Ti2HoKO6 (Pmc2_1, #26) by r2SCAN (remark: without LO-TO splitting) → highest zone-center phonon 825 cm-1
NaFr2AsI6 (Fm-3m, #225) by r2SCAN+rVV10 (remark: without LO-TO splitting) → highest zone-center phonon 168 cm-1
CsCl-type sodium chloride by r2SCAN (remark: without LO-TO splitting) → highest zone-center phonon 95 cm-1 [measured: NaCl (Fm-3m): highest zone-centre phonon = 164 cm⁻¹ (film, far-infrared transmission)]
U5K8Cs2O20 (I4/m, #87) by r2SCAN+rVV10 (remark: without LO-TO splitting) → highest zone-center phonon 803 cm-1
AuCuSe4 (P2_1/m, #11) by r2SCAN (remark: without LO-TO splitting) → highest zone-center phonon 244 cm-1
KAcO2 (C2/c) by r2SCAN (remark: without LO-TO splitting) → highest zone-center phonon 459 cm-1
AgY2LiS4 (C2/m, #12) by r2SCAN (remark: without LO-TO splitting) → highest zone-center phonon 285 cm-1
La3O4Br (P4/mmm, #123) by r2SCAN (remark: without LO-TO splitting) → highest zone-center phonon 521 cm-1